At the DFT (r2SCAN) level, a GeSi4C(11-20) slab (P3m1) (3.6 Å film) shows an E_vac − E_CBM of 4.40 eV. According to DFT (LDA), a sheet of 3R-WS2 (R3m) (1 layer) has a cleavage energy of 0.30 J/m2. According to DFT (PBE), a CoPtNi(100) slab (Imm2) (4.0 Å film) has an E_vac − EF of 4.72 eV. According to DFT (LDA), a 2D sheet of In2SeS (P-3m1) (2 layers) has a VBM depth below vacuum of 5.93 eV. According to DFT (PBE), a WN2(11-20) slab (P-6m2) (7.2 Å film) (remark: doubtful: it includes the strain energy of another functional's geometry) has a surface energy of 3.57 J/m2. At the MACE-MPA-0 (machine-learned potential) level, BaSrCuO3 (C2/m) shows a formation enthalpy of -2.13 eV per atom. At the AM05 level, a neutral missing Hg atom (site 2 of 2) in CdHg3Se4 (P-42m) (under -0.5% of biaxial strain in the (001) plane, 32-atom cell, from the pure elements) (remark: doubtful: it includes the strain energy of another functional's geometry) shows a defect formation enthalpy ΔHf of 1.99 eV. According to DFT (PBE), an In2GaAs2Sb(11-20) slab (P3m1) (8.6 Å film) has an E_vac − E_CBM of 3.92 eV. When the (110) surface of Ni (Fm-3m) is measured, the work function is 5.04 eV (fcc, single crystal, (110) face, photoemission). At the DFT (PBEsol) level, the (110) surface of Ni (Fm-3m) (11.0 Å film) shows an E_vac − EF of 4.63 eV. At the optB88-vdW level, BeGeAs2 (R3m) shows an average DOS within approximately ±0.2 eV of the Fermi level of 0.058 states/eV per atom. As measured, Si (Fd-3m) has a work function of 4.8 eV (single crystal, (001) face, clean 2x1 reconstructed surface, doping below 1e18 cm-3, photoemission yield spectroscopy). According to DFT (PBEsol), the (001) surface of β-tin Si (I41/amd) (5.3 Å film) has an E_vac − EF of 4.17 eV. According to DFT (PBEsol), a 2D sheet of TlGaSeTe (remark: doubtful) has an E_vac − EF of 4.76 eV. According to DFT (r2SCAN), a delafossite LaCuO2(11-20) slab (5.8 Å film) has a surface energy of 0.88 J/m2. In the lab, Mg0.5Zn0.5O (alloy) shows a band gap of 4.5 eV (film, metastable solid solution). According to r2SCAN+D3(BJ), a Cl-for-O substitution (next to 3 Mg and 1 Zn) in MgZnO2 (P3m1) (1 in 18) has a computed widest DOS gap near the Fermi level EF of 2.135 eV and a computed E_gap (HOMO-LUMO) of 0.000 eV. Experiment gives TiAl (P4/mmm) a formation enthalpy of -72.7 kJ/mol. According to DFT (PBEsol), γ-TiAl (P4/mmm) (remark: doubtful: it includes the strain energy of another functional's geometry) has a formation enthalpy of -0.41 eV per atom. According to PBE+D3(BJ), a 2D sheet of 2H β-GaSe (3 layers) has a mean NN distance of 2.468 Å, a thickness between the outermost atoms of 20.80 Å and a mean interlayer distance of 7.986 Å. Experimentally, undoped S (Fddd) has a band gap of 2.5 eV. According to DFT (PBE), Sb substituting for S in S (P3121) (1 in 27) has a computed widest DOS gap near the Fermi level EF of 0.929 eV and a computed E_gap (HOMO-LUMO) of 0.775 eV. As measured, Zr3GeO8 (I-42m) has a volume of 10.91 Å³/atom (diffraction). At the MACE-MPA-0+D3(BJ) (machine-learned potential) level, Zr3GeO8 (I-42m) shows a mean atomic volume of 11.2 A^3/atom. According to LDA+SOC, a 2D sheet of BiSbTe3 (R3m) (1 layer) has a VBM depth below vacuum of 5.22 eV. Experiment gives CuInSe2 (I-42d) an electron affinity of 4.58 eV. At the DFT (r2SCAN) level, the (110) surface of chalcopyrite CuInSe2 (I-42d) (8.2 Å film) shows an E_vac − E_CBM of 4.26 eV. At the PBE+D4 level, a Cd3F2Br4(100) slab (I4/mmm) (8.1 Å film) shows an E_vac − E_CBM of 4.95 eV. At the DFT (PBEsol) level, TiZr2NbO8 (Pmmm) shows a magnetic moment per atom of 0.03 μB per atom. According to PBEsol+D3, an Al2Se3(010) slab (Cc) (13.4 Å film) has an E_vac − E_CBM of 4.09 eV. At the DFT (PBEsol) level, a Ni2In3(0001) slab (P-3m1) (15.8 Å film) shows a mean NN distance of 2.621 Å, a slab thickness d between the centres of the outermost atoms of 14.29 Å and a minimum nearest-neighbour distance of 2.600 Å. According to MACE-MPA-0 (machine-learned potential), CdMgHg2STe3 (Pm) has a mean atomic volume of 33.7 A^3/atom. At the DFT (PBEsol) level, the (110) surface of InPb4Te5 (I4/mmm) (9.6 Å film) shows an E_vac − EF of 4.30 eV. According to DFT (LDA), a SnGe(100) slab (Fmmm) (11.0 Å film) (remark: doubtful) has an average DOS within approximately ±0.2 eV of the Fermi level of 0.441 states/eV per atom. According to DFT (r2SCAN), the (010) surface of CoNiGeSi (Pmn21) (10.5 Å film) has an average DOS within approximately ±0.2 eV of the Fermi level of 0.655 states/eV per atom. According to DFT (PBEsol), a neutral missing In atom (next to 3 As and 1 P) in In2GaPAs2 (Cm) (36-atom cell) has a mean radial shift ⟨Δr⟩ of the defect's first neighbours (negative if inward) of -0.333 Å and a largest displacement of a host atom of 0.410 Å. At the RPBE level, a L11 NiCu(11-20) slab (6.2 Å film) shows an E_vac − EF of 4.01 eV. According to rev-vdW-DF2, a neutral missing In atom (site 1 of 4) in In2TeSe (Pmn21) (32-atom cell, from the pure elements) (remark: doubtful) has a defect formation enthalpy ΔHf of 1.75 eV. At the DFT (PBE) level, a S-for-N substitution in InN (1 in 18) shows a lattice parameter along the a axis of 3.617 Å, a length of lattice vector c of 5.866 Å, an avg. dopant–NN distance (4 neighbors) of 2.528 Å and a relative change in volume per atom of 3.289 %.